Ga<sub>2</sub>AlN<sub>3</sub> (#156), P3m1-ordered, unlike-pair fraction 33% by HSEsol → calculated direct band gap 3.735 eV; vs measured: Ga2AlN3 (alloy, P63mc): band gap 4.09 eV (film, photoluminescence peak)
LuPtSn<sub>2</sub> (#123) by DFT-PBEsol (remark: doubtful) → average nearest-neighbor distance 3.053 Å
Hg2Cd2SeSTe2 (Pmm2), -0.75% biaxial strain in the (010) plane by PET-MAD-S 1.6 (machine-learned potential) → strain energy per atom 0.817 meV atom⁻¹, average in-plane stress (σ<sub>xx</sub> + σ<sub>yy</sub>)/2 (tensile > 0) -0.544 GPa
GeSe, 2D form, uniaxial strain of +0.75% parallel to the shortest primitive vector by DFT (LDA) → ionisation energy 4.44 eV
marcasite-type RuSb<sub>2</sub> (#58), +2.4% (001) biaxial strain by SCAN → strain energy per atom 23.71 meV atom⁻¹, average in-plane stress (σ<sub>xx</sub> + σ<sub>yy</sub>)/2 (tensile > 0) 7.201 GPa
Al<sub>5</sub>PAs<sub>4</sub> (#160) by GFN1-xTB (tight binding) → C44 25.33 GPa, ν<sub>H</sub> 0.310, empirically estimated Vickers hardness 4.454 GPa, longitudinal sound velocity v<sub>l</sub> (polycrystalline) 5.473 km/s, aggregate shear-wave velocity V<sub>S</sub> 2.869 km/s, Debye temperature derived from elastic moduli 343.2 K
RhCo<sub>2</sub> (#164) by PBE+rVV10L → total magnetic moment per atom 1.15 μB/atom
MgHgZn<sub>3</sub>S<sub>5</sub> (#160) by DFT (LDA) → calculated direct band gap 1.067 eV